compound, symmetry, case, measured, method, remark, result
cobalt platinum silicide Co₃PtSi₄, "R3, rhombohedral", -, -, PBE, -, "volumetric mass density 8.508 g/cm³; mean nearest-neighbour distance 2.364 Å; unit-cell parameter a 6.413 Å; unit-cell parameter c 7.959 Å; ⟨dNN⟩ (Pt site, 13-fold coordination) 2.638 Å"
intermetallic Au₃Sn, "P6̄m2, hexagonal", at 7.5 GPa, -, AM05, -, mean atomic volume 18 Å^3/atom
In4PO4I, C2/m, on the lattice of Bi4PO4I, -, r2SCAN+rVV10, -, density of states within about 0.2 eV of the Fermi energy 0.225 states/eV per atom
HfTi₂GeO₈, "P2/m, monoclinic", -, -, PBEsol0, -, computed band gap Eg 4.0 eV
baddeleyite titania, -, +3% biaxial strain in the (100) plane, "unstrained TiO2 (akaogiite, P21/c): density 4.72 g/cm³", PBEsol, -, b lattice parameter 5.012 Å; unit-cell parameter c 5.155 Å; volumetric mass density 4.401 g/cm³; mean nearest-neighbour distance 1.903 Å; shortest Ti nearest-neighbour distance 1.872 Å
ZnPb₄SSe₄, "I4mm, tetragonal", -, -, PET-MAD-S 1.6 (machine-learned potential), doubtful: it includes the strain energy of another functional's geometry, E_f -0.6 eV/atom
orthorhombic nickel germanide, "Pnma, orthorhombic", +0.8% uniaxial strain along [100], unstrained NiGe (Pnma): volume 13.40 Å³/atom (diffraction), PBEsol, -, mean atomic volume 13 Å^3/atom
Ir4CoAl3, P3m1, -, -, PBEsol, -, mean atomic volume 14 Å^3/atom